First-principles data

- Co4Si3 (P21/m): r²SCAN energy of formation -0.36 eV/atom
- Fe3O3(PO4)·3H2O (P1): r2SCAN+U+rVV10 energy of formation -1.50 eV/atom
- MoMn3Al2C2 (P3m1): r²SCAN energy of formation -0.18 eV/atom
- Cs2RbK6P3 (P-3m1): LAK energy of formation -0.34 eV/atom
- Zr4MnBi2 (I4/mcm): r²SCAN energy of formation -0.41 eV/atom
- TiO(CO3) (Fdd2): r2SCAN+rVV10 energy of formation -2.34 eV/atom
- FrDy2AlO5 (I4/mcm): r²SCAN energy of formation -3.05 eV/atom
- WO2 (P21/m), no spin: r²SCAN energy of formation -1.85 eV/atom; vs expt.: WO2 (P21/c): formation enthalpy -560.3 kJ/mol (298 K)
- SrTiInSi2 (Cmc21): r²SCAN energy of formation -0.36 eV/atom
- CuSi2 (P-3m1): r²SCAN energy of formation 0.05 eV/atom
- Sc2Pd5Bi3 (Cm): r2SCAN+rVV10 energy of formation -0.57 eV/atom
- Bi2RuO6 (Cm): r2SCAN+rVV10 energy of formation -1.23 eV/atom
- LiCaGe3 (P-3m1): r²SCAN energy of formation -0.43 eV/atom
- TeS2 (P-3m1), no spin: r2SCAN+rVV10 energy of formation 0.09 eV/atom
- Cu2BeO3 (I-4m2): r2SCAN+U energy of formation -1.53 eV/atom
- Fe3Se4 (C2/m): r²SCAN energy of formation -0.33 eV/atom; vs expt.: formation enthalpy -235 kJ/mol (powder, 298.15 K, assessed thermochemical data)